Simulation summary

With LAK, we obtain for Fe4PtNi5 (space group P2/m, monoclinic) a magnetic moment of 1.6 μB/atom.
Calculations on MnS (manganese sulfide) (space group Fm-3m, cubic) with PBE+SOC (remark: not the ground state) yield a density of states within about 0.2 eV of the Fermi level of 0.614 states/eV per atom, a mean Fermi velocity of 5.705 10⁵ m/s and a largest spin moment on one atom of 3.899 μB. In experiments on it, the ordered moment is 4.54 μB (for Mn, at 4.2 K, by neutron diffraction).